| Compound | Space group | System | Theory | Remark | Result | expt. |
|---|---|---|---|---|---|---|
| Ga$_3$B$_3$N$_4$P$_2$ | #156 | at 6 GPa | LDA | - | calculated band gap 0.00 eV | - |
| Mg2Hg2S3Se | R3m | - | MACE-MPA-0 (machine-learned potential) | - | shear modulus (Hill average) 16.49 GPa; Young's modulus (Hill average) 44.57 GPa; elastic constant C11 79.92 GPa; elastic constant C12 39.53 GPa; elastic constant C13 32.27 GPa; elastic constant C33 82.16 GPa | - |
| TaAg$_3$ | #221 | -1.5% uniaxial strain along [111] | LAK | - | density of states within about 0.2 eV of the Fermi level 1.623 states/eV per atom | - |
| Ga$_6$P$_3$As$_2$Sb | #8 | - | r2SCAN | - | hole mass (harmonic mean over directions) 0.169 m_e | - |
| TiSi$_3$C$_4$ | #156 | - | PET-OMAD-S (machine-learned potential) | - | shear modulus (Hill average) 110.2 GPa; Young's modulus (Hill average) 278.1 GPa; elastic constant C11 393.0 GPa; elastic constant C12 103.5 GPa; elastic constant C13 89.00 GPa; elastic constant C33 406.1 GPa | - |
| Pt4NiAl3 | P3m1 | - | PBEsol | - | volume 14.2 Å³/atom | - |
| TaNbO4 | Cmmm | at 5 GPa | PBE | - | volume 11.8 Å³/atom | - |
| BaSnZr$_2$O$_6$ | #25 | +1% biaxial strain in the (001) plane, other dimensions held | PET-MAD-S 1.6 (machine-learned potential) | - | energy relative to the unstrained cell 2.903 meV/atom; mean in-plane stress, positive in tension 3.108 GPa | - |
| rhombohedral BaTiO$_3$ | - | - | PBE0 | - | calculated band gap 4.54 eV | BaTiO3 (P4mm): band gap = 3.05 eV (ceramic, 298 K) |
| InGa$_3$N$_2$As$_2$ | #6 | +1.5% biaxial strain in the (001) plane | PET-MAD-S 1.6 (machine-learned potential) | - | volume 17.8 Å³/atom | - |
| BaAg2As2 | I4/mmm | +3% uniaxial strain along [100] | SCAN | - | density of states within about 0.2 eV of the Fermi level 0.327 states/eV per atom | - |
| delafossite CuInO$_2$ | #166 | -1% biaxial strain in the (10-10) plane | PET-OMat-S (machine-learned potential) | without LO-TO splitting | highest zone-center phonon 645 cm-1 | unstrained CuInO2 (3-layer polytype, R-3m): highest zone-centre phonon = 678 cm⁻¹ (powder, Raman) |
| W3MoSe8 | P63/mmc | - | optB88-vdW | doubtful: it includes the strain energy of another functional's geometry | energy relative to the Pmm2 order -0.496 meV/atom | - |
| AlGa$_2$P$_3$ | #119 | - | SevenNet-0 (machine-learned potential) | - | elastic constant C44 34.51 GPa; Poisson's ratio (Hill average) 0.331; Vickers hardness (empirical estimate) 4.304 GPa; longitudinal speed of sound in a polycrystal 5.729 km/s; transverse speed of sound in a polycrystal 2.880 km/s; elastic Debye temperature 349.2 K | - |
| AlInC3N6 | R3c | - | LDA | doubtful: it includes the strain energy of another functional's geometry | formation energy -0.42 eV/atom | - |
| ordered In$_{0.5}$Ga$_{0.5}$Sb | #156 | - | SevenNet-l3i5 (machine-learned potential) | - | shear modulus (Hill average) 14.42 GPa; Young's modulus (Hill average) 37.99 GPa; elastic constant C11 57.50 GPa; elastic constant C12 27.39 GPa; elastic constant C13 21.30 GPa; elastic constant C33 56.61 GPa | - |
| LiPS$_3$ | #12 | +1% uniaxial strain along [010] | PBE | - | energy relative to the unstrained cell 0.042 meV/atom; uniaxial stress, positive in tension 0.188 GPa | - |
| Pb$_2$TiRuO$_6$ | #87 | - | SevenNet-0 (machine-learned potential) | - | volume 12.5 Å³/atom | - |
| Sc$_3$Ga$_3$AlN$_7$ | #8 | - | r2SCAN | - | volume 10.2 Å³/atom | - |
| ZrCl$_4$ | #13 | -4.5% uniaxial strain along [010], other dimensions held | r2SCAN | doubtful | hole mass (harmonic mean over directions) 1.671 m_e | - |
| SrS | Fm-3m | on the lattice of SrSe | PBEsol | without LO-TO splitting | highest zone-center phonon 140 cm-1 | unstrained SrS (Fm-3m): zone-centre TO phonon = 185 cm⁻¹ |
| SiH | #164 | - | r²SCAN+rVV10 | - | bulk modulus 26 GPa | - |
| CdMnCl4 | - | sheet, +1.2% biaxial strain in its plane | PBE | - | magnetic moment 0.83 μB/atom | - |
| wurtzite CdTe | - | - | SCAN | - | calculated smallest direct gap 1.047 eV | CdTe (P63mc): band gap = 1.47 eV (film, UV-Vis absorption) |